First-principles data

Compound & Symmetry & System & Functional & Remark & Result & measured \\
\hline
GaAg6Sb & Pmm2, No. 25 & - & DFT (r2SCAN) & - & density of states N(E) averaged over approximately E_F ± 0.2 eV 0.248 states/eV per atom & - \\
Ta2La3N3O4 & I-4m2, No. 119 & uniaxial strain ∥ [110]: -2.25% & DFT (r2SCAN) & - & density of states N(E) averaged over approximately E_F ± 0.4 eV 0.253 states/eV per atom; strain energy per atom 4.623 meV per atom; uniaxial stress (tension positive) -4.634 GPa & - \\
IrNi & Fd-3m, No. 227 & - & DFT (PBE) & doubtful: the average over energy may be far from the value at the Fermi level itself, and can even change the other way & density of states N(E) averaged over approximately E_F ± 0.4 eV 1.427 states/eV per atom & - \\
NbTaP2 & P3m1, No. 156 & - & DFT (r2SCAN) & - & average v_F 2.213 10⁵ m/s & - \\
alpha-quartz-type GaAsO4 & - & uniaxially strained by -2.4% along [11-20], zero transverse strain & DFT (PBE) & - & calculated min. direct gap 3.248 eV & - \\
Pb2TiSnO6 & P4/mmm & - & DFT (PBEsol) & - & mass density 8.774 g/cm^3; mean nearest-neighbor separation 2.131 angstrom; lattice parameter a 4.010 angstrom; unit-cell edge length c 7.967 angstrom; mean distance between the lead site and the 12 closest atoms 2.830 angstrom & - \\
Ni6PtCo & Pmm2, No. 25 & - & DFT (PBEsol) & - & mass density 11.36 g/cm^3; mean nearest-neighbor separation 2.452 angstrom; lattice parameter a 4.074 angstrom; b lattice parameter 5.027 angstrom; unit-cell edge length c 4.329 angstrom; mean distance between the cobalt site and the 12 closest atoms 2.487 angstrom & - \\
brucite MgH2O2 & P-3m1, No. 164 & - & rev-vdW-DF2 & - & elastic stiffness coefficient c13 13.86 GPa; elastic stiffness coefficient c33 71.04 GPa; elastic stiffness coefficient c44 29.01 GPa; Poisson's ratio from the Hill-averaged bulk and shear moduli 0.195 & C13 = 12 GPa (brucite, trigonal, single crystal, 300 K, Brillouin scattering), C33 = 46.3 GPa (brucite, trigonal, single crystal, 300 K, Brillouin scattering), C44 = 21.7 GPa (brucite, trigonal, single crystal, 300 K, Brillouin scattering) \\
Al4PAsSb2 & R3m, No. 160 & - & SevenNet-l3i5 (machine-learned potential) & without LO-TO splitting & highest optical phonon frequency at Γ 404 1/cm & - \\
CuRh & Cmmm, No. 65 & - & DFT (r2SCAN) & - & lattice parameter a 2.687 angstrom; b lattice parameter 4.468 angstrom; unit-cell edge length c 4.346 angstrom; mass density 10.60 g/cm^3; mean nearest-neighbor separation 2.555 angstrom; shortest center-to-vertex distance in the Cu coordination polyhedron 2.555 angstrom & - \\
MoZrS5 & I4mm, No. 107 & - & DFT (PBE) & - & volume 35.8 Å3/atom & - \\
TiHfMg2O6 & I4mm, No. 107 & - & DFT (PBEsol) & - & wavenumber of the lowest-lying optical phonon at the Brillouin zone centre (negative if imaginary) -169.1 1/cm; ε_∞ (isotropic average) 3.974; mean long-wavelength refractive index 1.994; n_e − n_o -0.025 & - \\
MnK2CsF6 & I4/mmm, No. 139 & - & PBE+U & - & magnetic moment per atom 0.40 Bohr magnetons per atom & - \\
SnCdSrH2 & P3m1, No. 156 & - & vdW-DF-cx & - & ΔH_f -0.40 eV per atom & - \\
AlGa5N6 & Cm, No. 8 & - & PET-MAD-S 1.6 (machine-learned potential) & - & K_0 192 GPa & - \\
Sn2HfBa3O9 & Cmmm, No. 65 & - & DFT (r2SCAN) & - & volume 14.2 Å3/atom & - \\
GaNaSe2 & I-42d, No. 122 & - & DFT (r2SCAN) & doubtful: it includes the strain energy of another functional's geometry & ΔH_f -1.02 eV per atom & - \\
Nb3HfSe5O3 & Pmm2, No. 25 & - & SevenNet-l3i5 (machine-learned potential) & - & ΔH_f -1.39 eV per atom & - \\
GeSi3 & P2/m, No. 10 & uniaxial strain ∥ [100]: +0.5% & GLLB-SC & - & hole effective mass (harmonic mean over directions) 0.222 m₀ & - \\
MoPbBa2O6 & P4/mmm, No. 123 & - & DFT (PBE) & - & K_0 84 GPa & - \\
PtTaSe2Te2 & P2/m, No. 10 & - & optB88-vdW & doubtful: the average over energy may be far from the value at the Fermi level itself, and can even change the other way & density of states N(E) averaged over approximately E_F ± 0.2 eV 0.631 states/eV per atom & - \\
YNbO4 & P21 & -2.4% biaxial strain in the (100) plane & DFT (PBEsol) & - & lattice parameter a 5.252 angstrom; b lattice parameter 5.053 angstrom; unit-cell edge length c 5.205 angstrom; mass density 5.967 g/cm^3; mean nearest-neighbor separation 2.016 angstrom; shortest center-to-vertex distance in the Nb coordination polyhedron 1.945 angstrom & unstrained YNbO4 (β-fergusonite, C2/c): density = 5.57 g/cm³ (calculated from cell) \\
Nb2CaPbO6 & P4/mmm, No. 123 & - & DFT (PBEsol) & - & mass density 6.815 g/cm^3; mean nearest-neighbor separation 2.158 angstrom; lattice parameter a 4.009 angstrom; unit-cell edge length c 8.022 angstrom; mean distance between the lead site and the 12 closest atoms 2.875 angstrom & - \\
Ge3As4 & I-43d, No. 220 & (001) biaxial strain, ε = -0.8% & DFT (PBEsol) & - & volume 22.2 Å3/atom & - \\
MgSiN2 & P-6m2 & - & PBEsol+D3(BJ) & - & ΔH_f 0.31 eV per atom & - \\
NbTaO5 & P2/m, No. 10 & (001) biaxial strain, ε = +2.25% & DFT (PBE) & - & strain energy per atom 2.394 meV per atom; average in-plane normal stress (+ tensile, − compressive) 1.155 GPa & - \\
SnSi2 & Imm2, No. 44 & at the lattice parameters of GeSi2 & GFN1-xTB (tight binding) & - & wavenumber of the lowest-lying optical phonon at the Brillouin zone centre (negative if imaginary) -43.92 1/cm & - \\
ReO3-type FeF3 & Pm-3m, No. 221 & (001) biaxial strain, ε = +0.8% & PET-OMat-S (machine-learned potential) & - & strain energy per atom 1.519 meV per atom; average in-plane normal stress (+ tensile, − compressive) 2.004 GPa & - \\
Pd3Ge & Pm-3m, No. 221 & - & DFT (PBE) & - & volume 15.2 Å3/atom & - \\
pyrite-type PdSe2 & - & - & PET-OMat-S (machine-learned potential) & - & volume 20.7 Å3/atom & PdSe2 (Pbca): volume = 21.20 Å³/atom (diffraction) \\
AlAg & Cmmm, No. 65 & - & DFT (r2SCAN) & - & density of states N(E) averaged over approximately E_F ± 0.2 eV 0.250 states/eV per atom; average v_F 10.94 10⁵ m/s & - \\
tetragonal BaTiO3 & P4mm & -1.2% uniaxial strain along [110] & DFT (PBEsol) & - & lattice parameter a 3.946 angstrom; unit-cell edge length c 4.102 angstrom; mass density 6.064 g/cm^3; mean nearest-neighbor separation 2.081 angstrom; shortest center-to-vertex distance in the Ba coordination polyhedron 2.775 angstrom; maximum first-shell bond length around barium 2.908 angstrom & unstrained BaTiO3 (tetragonal perovskite, P4mm): a = 3.994, c = 4.038 Å (298 K); unstrained BaTiO3 (tetragonal, P4mm): density = 6.02 g/cm³ (calculated from crystal structure) \\